{"formula": "Al2NiCu", "sg": "Fm-3m", "xc": "MACE-MPA-0 (machine-learned potential)", "remark": "without LO-TO splitting", "highest Γ-point phonon frequency [cm^-1]": 318}
{"formula": "Ce2O6Ti", "sg": "P-3m1", "xc": "PBEsol", "remark": "without LO-TO splitting", "highest Γ-point phonon frequency [cm^-1]": 591}
{"formula": "BiSbSeTe2", "sg": "R3m", "case": "+1.5% biaxial strain in the (0001) plane, other dimensions held", "xc": "PET-OMAD-S+D3(BJ) (machine-learned potential)", "remark": "without LO-TO splitting", "highest Γ-point phonon frequency [cm^-1]": 167}
{"formula": "AgBP2S6", "case": "sheet, biaxial in-plane strain ε = -1.5%", "xc": "MACE-MPA-0 (machine-learned potential)", "remark": "without LO-TO splitting", "highest Γ-point phonon frequency [cm^-1]": 632}
{"formula": "BCsMo2O8", "sg": "P-3m1", "xc": "SevenNet-l3i5 (machine-learned potential)", "remark": "without LO-TO splitting", "highest Γ-point phonon frequency [cm^-1]": 1010}
{"formula": "Be3O4Zn", "sg": "Amm2", "case": "+1.5% [010] uniaxial strain", "xc": "PBE", "remark": "without LO-TO splitting", "highest Γ-point phonon frequency [cm^-1]": 876}
{"formula": "Li2NbO6Ta", "sg": "Fm-3m", "xc": "MACE-MPA-0 (machine-learned potential)", "remark": "without LO-TO splitting", "highest Γ-point phonon frequency [cm^-1]": 957}
{"formula": "Co3Rh", "sg": "Pm-3m", "xc": "PET-OMat-S (machine-learned potential)", "remark": "without LO-TO splitting", "highest Γ-point phonon frequency [cm^-1]": 220}
{"formula": "Au3Cu5O4", "sg": "C2", "xc": "SevenNet-l3i5 (machine-learned potential)", "remark": "without LO-TO splitting", "highest Γ-point phonon frequency [cm^-1]": 621}
{"formula": "CsNSe", "sg": "Amm2", "xc": "r2SCAN", "remark": "without LO-TO splitting", "highest Γ-point phonon frequency [cm^-1]": 872}
{"formula": "Sc2AlGaO6", "sg": "R3", "xc": "PET-OMat-S (machine-learned potential)", "remark": "without LO-TO splitting", "highest Γ-point phonon frequency [cm^-1]": 657}
{"formula": "AlCu", "sg": "P-6m2", "case": "+2.4% biaxial strain in the (0001) plane, other dimensions held", "xc": "vdW-DF2", "remark": "without LO-TO splitting", "highest Γ-point phonon frequency [cm^-1]": 276}
{"formula": "CuAlTi2O6", "sg": "R3", "case": "-3% uniaxial strain along [1-100], other dimensions held", "xc": "PBE", "remark": "without LO-TO splitting", "highest Γ-point phonon frequency [cm^-1]": 721}
{"formula": "orthorhombic zinc monoantimonide", "sg": "Pbca", "case": "+1% [100] uniaxial strain", "xc": "PBEsol", "remark": "without LO-TO splitting", "highest Γ-point phonon frequency [cm^-1]": 202, "measured": "unstrained ZnSb (orthorhombic, Pbca): highest zone-centre phonon = 195 cm⁻¹ (single crystal, infrared reflectivity)"}
{"formula": "CSnZr2 MAX phase", "xc": "PET-MAD-S 1.6 (machine-learned potential)", "remark": "without LO-TO splitting", "highest Γ-point phonon frequency [cm^-1]": 542}
{"formula": "GeZr3O8", "sg": "I4/mmm", "xc": "r2SCAN", "remark": "without LO-TO splitting", "highest Γ-point phonon frequency [cm^-1]": 692}
{"formula": "Si4Ti2VZr", "sg": "Pmm2", "xc": "PET-MAD-S 1.6 (machine-learned potential)", "remark": "without LO-TO splitting", "highest Γ-point phonon frequency [cm^-1]": 413}
{"formula": "Ni5CuSn6", "sg": "P-3m1", "xc": "SevenNet-l3i5 (machine-learned potential)", "remark": "without LO-TO splitting", "highest Γ-point phonon frequency [cm^-1]": 257}
{"formula": "Ca3BiVO7", "sg": "I4mm", "xc": "PET-OMat-S (machine-learned potential)", "remark": "without LO-TO splitting", "highest Γ-point phonon frequency [cm^-1]": 681}
{"formula": "ordered MgS0.5Se0.5", "sg": "R3m", "xc": "MACE-MPA-0 (machine-learned potential)", "remark": "without LO-TO splitting", "highest Γ-point phonon frequency [cm^-1]": 316}
{"formula": "Ga2PtZr6", "sg": "P-62m", "xc": "PBEsol", "remark": "without LO-TO splitting", "highest Γ-point phonon frequency [cm^-1]": 217}
{"formula": "PbFCl", "sg": "F-43m", "xc": "LDA", "remark": "without LO-TO splitting", "highest Γ-point phonon frequency [cm^-1]": 211}
{"formula": "AlB2-type vanadium diboride", "sg": "P6/mmm", "xc": "MACE-MPA-0 (machine-learned potential)", "remark": "without LO-TO splitting", "highest Γ-point phonon frequency [cm^-1]": 891}
{"formula": "Ag2Cs2Te4Ti", "sg": "P42/mcm", "xc": "PBEsol", "remark": "without LO-TO splitting", "highest Γ-point phonon frequency [cm^-1]": 281}